[LAK] NaSn2 (I4/mmm): electronic density of states near the Fermi level (within about 0.2 eV) = 0.439 states/eV per atom, average Fermi velocity = 8.928 10⁵ m/s
[LDA (VWN)] CsCl-type RuAl: electronic density of states near the Fermi level (within about 0.2 eV) = 0.777 states/eV per atom, average Fermi velocity = 5.678 10⁵ m/s
[WC] AuIn2Sb2 (P-1), (001) biaxial strain, ε = +0.75%: electronic density of states near the Fermi level (within about 0.2 eV) = 0.387 states/eV per atom
[PBEsol] Zr3Nb3C4 (P3m1): electronic density of states near the Fermi level (within about 0.2 eV) = 0.608 states/eV per atom
[vdW-DF-cx] SrAg2 (Fd-3m): electronic density of states near the Fermi level (within about 0.2 eV) = 0.677 states/eV per atom
[PBEsol] FeCoMnNi (Pmmm): electronic density of states near the Fermi level (within about 0.2 eV) = 1.401 states/eV per atom, average Fermi velocity = 2.450 10⁵ m/s, spin polarisation in the vicinity of the Fermi level = 37.70 %, highest spin moment of any atom = 1.648 μ_B
[PBE] WRuIrCo (Pmmm), +1.5% uniaxial deformation along [100], cell otherwise fixed: electronic density of states near the Fermi level (within about 0.2 eV) = 0.533 states/eV per atom, average Fermi velocity = 4.650 10⁵ m/s
[WC] Ti3Al5 (Pmmm): electronic density of states near the Fermi level (within about 0.2 eV) = 0.590 states/eV per atom
[PBE] Ni3Cd3Se4 (Pm), same cell size and shape as Ni3Cd3Te4: electronic density of states near the Fermi level (within about 0.2 eV) = 0.597 states/eV per atom
[r2SCAN] VRu2NiSi4 (Pm), same cell size and shape as HfRu2NiSi4 (remark: doubtful: the average over energy may be far from the value at the Fermi level itself, and can even change the other way): electronic density of states near the Fermi level (within about 0.2 eV) = 0.507 states/eV per atom
[LDA] Zr3Mo3GaSn (R3), +0.75% [1-100] uniaxial strain: electronic density of states near the Fermi level (within about 0.2 eV) = 1.081 states/eV per atom, strain energy = -0.064 meV/atom, σ_uniaxial (tensile > 0) = 0.772 GPa
[rev-vdW-DF2] CrVSe2Te2 (P-6m2), (0001) biaxial strain, ε = +3%: electronic density of states near the Fermi level (within about 0.2 eV) = 0.663 states/eV per atom, spin polarisation in the vicinity of the Fermi level = 40.63 %, highest spin moment of any atom = 2.331 μ_B, strain energy = 21.15 meV/atom, direction-averaged in-plane stress σip (positive for tension) = -0.962 GPa
[r2SCAN] CrPS3 (C2/m): electronic density of states near the Fermi level (within about 0.2 eV) = 0.351 states/eV per atom, spin polarisation in the vicinity of the Fermi level = -12.47 %, highest spin moment of any atom = 2.787 μ_B
[LDA] SiSeCl2 (C2/m) (remark: doubtful): electronic density of states near the Fermi level (within about 0.2 eV) = 0.146 states/eV per atom
[PBEsol] VCl3, sheet: electronic density of states near the Fermi level (within about 0.2 eV) = 0.958 states/eV per atom, spin polarisation in the vicinity of the Fermi level = 100 %, highest spin moment of any atom = 1.773 μ_B
[BLYP] SrAg2Hg (Cmcm): electronic density of states near the Fermi level (within about 0.2 eV) = 0.390 states/eV per atom
[PBEsol] RuCo2Si6 (P-3m1), (11-20) biaxial strain, ε = -1%: electronic density of states near the Fermi level (within about 0.2 eV) = 0.354 states/eV per atom, direction-averaged in-plane stress σip (positive for tension) = -2.737 GPa
[LDA] MnFeGe (P63/mmc): electronic density of states near the Fermi level (within about 0.2 eV) = 0.810 states/eV per atom, spin polarisation in the vicinity of the Fermi level = 3.80 %, highest spin moment of any atom = 2.590 μ_B
[PBEsol] VZn2Ge (P4/mmm): electronic density of states near the Fermi level (within about 0.2 eV) = 0.839 states/eV per atom, average Fermi velocity = 2.913 10⁵ m/s, spin polarisation in the vicinity of the Fermi level = 49.71 %, highest spin moment of any atom = 0.613 μ_B
[PBEsol] TaNbP2 (P4/mmm) (remark: doubtful): electronic density of states near the Fermi level (within about 0.2 eV) = 0.705 states/eV per atom, average Fermi velocity = 6.180 10⁵ m/s
[PBEsol] alpha-Ti (P63/mmc): electronic density of states near the Fermi level (within about 0.2 eV) = 1.056 states/eV per atom, direction-averaged Drude plasma frequency = 3.939 eV, basal-plane Drude plasma energy ħω_p = 3.895 eV, Drude plasma frequency for light polarized along c = 4.024 eV, directionally averaged resistivity–mean free path product = 11.38 10⁻¹⁶ Ω m², ρλ perpendicular to the c-axis = 12.46 10⁻¹⁶ Ω m² [measured: plasma energy 2.52 eV (Drude fit by eye to infrared optical constants)]
[RPBE] LaRu3Si2 (P6/mmm): electronic density of states near the Fermi level (within about 0.2 eV) = 0.911 states/eV per atom
[PBEsol] B2 RuSi, (110) biaxial strain, ε = +1.5%: electronic density of states near the Fermi level (within about 0.2 eV) = 0.119 states/eV per atom, strain energy = 7.187 meV/atom, direction-averaged in-plane stress σip (positive for tension) = 6.221 GPa
[PBE] IrCo4 (I4/mmm): electronic density of states near the Fermi level (within about 0.2 eV) = 1.323 states/eV per atom, spin polarisation in the vicinity of the Fermi level = -31.88 %, highest spin moment of any atom = 1.663 μ_B
[PBEsol] TiPt3Si3Ge (Pm): electronic density of states near the Fermi level (within about 0.2 eV) = 0.553 states/eV per atom
[PBEsol] ZrWTe8 (P422), (110) biaxial strain, ε = +1%: electronic density of states near the Fermi level (within about 0.2 eV) = 0.284 states/eV per atom, strain energy = 1.457 meV/atom, direction-averaged in-plane stress σip (positive for tension) = 0.841 GPa
[PBE] Ge2SbGaTe5 (P3m1): electronic density of states near the Fermi level (within about 0.2 eV) = 0.273 states/eV per atom
[PBEsol] HfVSi4 (Amm2): electronic density of states near the Fermi level (within about 0.2 eV) = 0.582 states/eV per atom
[PBE] ordered W0.25Mo0.75Ni (P-6m2): electronic density of states near the Fermi level (within about 0.2 eV) = 1.013 states/eV per atom
[PBEsol] CdAg (P-6m2): electronic density of states near the Fermi level (within about 0.2 eV) = 0.313 states/eV per atom, average Fermi velocity = 12.23 10⁵ m/s
[PBEsol] NbAsF (Cmmm): electronic density of states near the Fermi level (within about 0.2 eV) = 0.574 states/eV per atom
[PW91] W2CoNi (Pmmm): electronic density of states near the Fermi level (within about 0.2 eV) = 0.734 states/eV per atom, average Fermi velocity = 3.760 10⁵ m/s